First-principles data

GeSi$_{2}$N$_{4}$ (P2$_{1}$/m) was studied in the RPA on the volume (on r2SCAN's orbitals), where its RPA equilibrium volume equals 11.03 A^3/atom.

The (103) surface of Zn$_{4}$PS$_{2}$I (I-4) was studied in r2SCAN, where its γ$_{surf}$ equals 0.51 J/m^2.

Within HSE06+D3, HgGa$_{2}$S$_{4}$ (I-4) is found to have a volume of 21.8 A^3/atom. When it is measured, the volume is 22.21 Å³/atom (diffraction).

Within r2SCAN, SrCu$_{2}$Si (P6$_{3}$/mmc) is found to have a square root of the Fermi-surface average of v_F² of 7.51 10⁵ m/s, an ω$_{p}$,a of 5.68 eV, a plasma frequency for light polarized along b of 5.68 eV and a c-axis plasma frequency of 3.23 eV.

In8P16Sn4TcZn3 (P-4m2) was studied in r2SCAN, where its volume equals 24.2 A^3/atom.

EuSn(BO$_{3}$)$_{2}$ (R-3) was studied in r2SCAN, where its area fraction of the dominant facet family in the Wulff shape equals 58 %.

Within rev-vdW-DF2, Ga$_{6}$SnO$_{10}$F$_{2}$ (C2/m) is found to have a theoretical density of 5.56 g/cm3 and a signed distance to the hull of all other phases (positive above) of 29 meV/atom.

The (01-12) surface of BaZnO$_{2}$ (P3$_{1}$21) was studied in PBEsol, where its γ$_{surf}$ equals 0.78 J/m^2.

calcite-type FeBO$_{3}$ was studied in r2SCAN, where its K$_{0}$ equals 193 GPa. Measurements on it find a bulk modulus of 223.5 GPa (trigonal, 298 K, adiabatic, Hill average from measured single-crystal stiffnesses, Brillouin scattering).

orthorhombic Cs$_{2}$MoO$_{4}$ was studied in r2SCAN, where its magnetic moment per atom equals 0.00 Bohr magnetons per atom.

Within r2SCAN, ThMgSbN (P6$_{3}$mc) is found to have a K$_{0}$ of 92 GPa.

Within r2SCAN+rVV10, the (10-11) surface of AcSi2 (P6/mmm) is found to have a work function of 3.58 eV.

Within r2SCAN, Zr$_{5}$H$_{6}$S$_{4}$ (I4/mmm) is found to have an E$_{form}$ of -1.05 eV per atom.

Within r2SCAN, LaCu$_{3}$Ga$_{2}$Rh$_{2}$O$_{12}$ (Pn-3) is found to have a volume of 10.1 A^3/atom.

Within r2SCAN, the (001) surface of ordered TiGe$_{0.5}$Si$_{1.5}$ (Amm2) is found to have an adsorption energy of intact H$_{2}$ (r²SCAN) of -0.06 eV.

Ge3I4Br2 (C2/m) was studied in r2SCAN+D4, where its E$_{form}$ equals -0.38 eV per atom.